Formula & Space group & System & experimental value & Theory & Remark & Result \\
\hline
moschelite (mercurous iodide) & - & under 2 GPa & - & r2SCAN+D3(BJ) & doubtful & mean electron effective mass 0.18 m_e \\
BP & P63/mmc & at 3 GPa & BP (F-43m) at ambient pressure: volume = 11.77 Å³/atom (diffraction) & rev-vdW-DF2 & - & volume 15 Å³/atom \\
ordered InP0.75As0.25 & Cm, monoclinic & - & - & DFT-PBEsol & - & shortest distance from In to its first shell of neighbours 2.538 Å; longest distance from In to its first shell of neighbours 2.626 Å \\
SiO2 & P6222 & +2% biaxial strain in the (11-20) plane, other dimensions held & unstrained SiO2 (P42/mnm): optical gap = 8.75 eV (single crystal, 290 K, optical absorption threshold) & HSE06@PBE & - & calculated smallest direct gap 7.519 eV \\
aluminum arsenide (AlAs) & F-43m, cubic & constrained to the AlP lattice & unstrained AlAs (zincblende, F-43m): smallest direct gap = 3.14 eV (300 K, transmission) & MS2 & - & calculated smallest direct gap 3.647 eV \\
intermetallic Fe6CoNi & Amm2, orthorhombic & - & - & PET-OMat-S (machine-learned potential) & without LO-TO splitting & highest zone-center phonon frequency 296 cm-1 \\
In7P5As2 & C2 & C2 order with 48% unlike pairs & - & PET-OMAD-S (machine-learned potential) & - & formation energy -0.2 eV/atom \\
Mg2AsCl & R3m & at 2 GPa & - & DFT-PBE & without LO-TO splitting & highest zone-center phonon frequency 334 cm-1 \\